compound	symmetry	system	theory	remark	result	observed
Pt₂S₂SeTe	#156	Ga replacing Pt (next to 3 S and 3 Te), 12.5% Ga doping	rev-vdW-DF2	-	lattice constant a 3.746 Å; lattice constant c 9.985 Å; mean distance from the doped site to its 6 nearest neighbours 2.631 Å; change in volume per atom 1.163 %	-
rock-salt PbSe	Fm-3m	neutral Pb interstitial, 32-atom cell	DFT (PBEsol)	doubtful	net spin moment of the cell 0.438 μB; largest spin moment on one atom 0.021 μB	-
B20 CoGe(001) surface	-	9.3 Å thick film	WC	-	calculated band gap 0.0 eV	bulk CoGe (P213): band gap 0 eV (metallic, no gap)
Sb₄SeTe₅(010) surface	#12	6.3 Å thick film	PBE+D3(BJ)	doubtful: it includes the strain energy of another functional's geometry	surface energy 0.8 J/m²	-
zinc-blende AlSb(110) surface	-	17.5 Å thick film	optB86b-vdW	doubtful: it includes the strain energy of another functional's geometry	surface energy 0.7 J/m²	-
BiSbSnTe₄	-	2D form	DFT (PBE)	-	ionization potential 5.0 eV	-
Bi₂NiPdY₂	#160	neutral Bi vacancy defect (4-fold site), 24-atom supercell, elemental reference states	MACE-MPA-0 (machine-learned potential)	-	formation energy 3.3 eV	-
AlN₂Sc(112̄0) surface	#156	6.7 Å thick film	DFT-LDA	doubtful: it includes the strain energy of another functional's geometry	surface energy 1.8 J/m²	-
MgTa2O6	P42/mnm	(001) surface, 4.6 Å film	MACE-MPA-0 (machine-learned potential)	-	surface energy 2.3 J/m²	-
galena (PbS)	#225	-	r2SCAN meta-GGA	-	longitudinal speed of sound in a polycrystal 3.657 km/s; transverse speed of sound in a polycrystal 2.061 km/s; elastic Debye temperature 228.3 K	longitudinal speed of sound 3.649 km/s (295 K, Voigt-Reuss-Hill average of measured elastic constants), transverse speed of sound 2.05 km/s (from the shear modulus and density), Debye temperature 229 K (from elastic constants)
Al₂GaIn₂P₅	#8	Sb replacing P (site 3 of 5), 1 in every 15 substituted	DFT (PBEsol)	-	substitution energy 0.7 eV	-
C₂Hf₂NZr	#156	neutral Zr antisite on the Hf site (next to 3 C and 3 N), in-plane strain: +2.4% biaxial, plane: (0001), cell size: 24 atoms, μ_i = μ_i(pure element)	DFT (PBE)	-	formation energy 0.1 eV	-
NiPd(112̄0) surface	#166	5.4 Å thick film	MACE-MPA-0 (machine-learned potential)	-	surface energy 1.7 J/m²	-
CdCl₂	#166	2D form, 1 ML	DFT-LDA	-	ionization potential 8.1 eV	-
Cs2S3	Cmc21	-	DFT-LDA	doubtful: it includes the strain energy of another functional's geometry	formation energy -1.0 eV per atom	-
Al₂Mg	#63	-	DFT (PBE)	-	density of states within about 0.4 eV of the Fermi level 0.420 states/eV per atom	-
bct Sn	I4/mmm	(110) surface, 10.3 Å film	DFT (PBE)	-	work function 4.1 eV	Sn (I41/amd): work function 4.42 eV
Mo2TeS3	Cm	sheet, 2 layers	PBE+D3(BJ)	-	cleavage energy 0.6 J/m²	-
AlRu₂Ta	#123	Ir replacing Ru, 1 in every 16 substituted	DFT (PBEsol)	-	substitution energy 0.0 eV	-
C₂Ta₃W	#156	-	TPSS	-	density of states within about 0.4 eV of the Fermi level 0.316 states/eV per atom	-
CeGa₂Pd₂(100) surface	#129	4.2 Å thick film	DFT (PBEsol)	-	spin polarisation near the Fermi level 70.25 %; largest spin moment on one atom 0.848 μB	-
FeKSe₂	#15	neutral Fe vacancy defect, 32-atom supercell, elemental reference states	DFT (PBE)	doubtful: it includes the strain energy of another functional's geometry	formation energy 2.3 eV	-
Co₃Ni₂Si₁₀	#71	-	optB88-vdW	doubtful: it includes the strain energy of another functional's geometry	formation energy -0.4 eV per atom	-
C₂PbSi	#156	Ga replacing Si (site 2 of 3), 1 in every 9 substituted	r2SCAN meta-GGA	doubtful	net spin moment of the cell 0.251 μB; largest spin moment on one atom 0.034 μB	-
Ge2Si	C2/m	neutral Ge-on-Si antisite, under +0.5% of biaxial strain in the (001) plane ({311} on the underlying cubic axes), 36-atom cell	HSEsol	-	calculated widest gap near the Fermi level 1.141 eV; calculated gap between filled and empty levels 1.141 eV	-
BaO₄RuSr(100) surface	#107	3.9 Å thick film	DFT (PBEsol)	-	mean distance to the nearest neighbour 2.114 Å; distance between the film's outermost nuclei 2.748 Å; shortest distance between two atoms 1.922 Å	-
beta-Si3N4	P63/m	(0001) surface, 5.9 Å film	PBE+D3(BJ)	-	surface energy 3.1 J/m²	Si3N4 (phase not stated): mean surface energy 1.8 J/m² (clean powder)
Ge₃Si	#115	-	PBE0	doubtful: it includes the strain energy of another functional's geometry	energy of mixing from Si and Ge in the Fd-3m structure 9.411 meV/atom	-
SiTi(010) surface	#65	8.4 Å thick film	DFT (PBE)	-	surface energy 1.2 J/m²	-
HfMoSi	Pnma	(100) surface, 6.9 Å film	DFT (PBE)	-	work function 3.0 eV	-
Ga4As3P	P-43m	-	PET-OMAD-S (machine-learned potential)	-	transverse speed of sound in a polycrystal 2.773 km/s; elastic Debye temperature 327.3 K	-
BrCl₅Cs₂PbSn	#123	-	PET-OMAD-S (machine-learned potential)	-	bulk modulus 24 GPa	-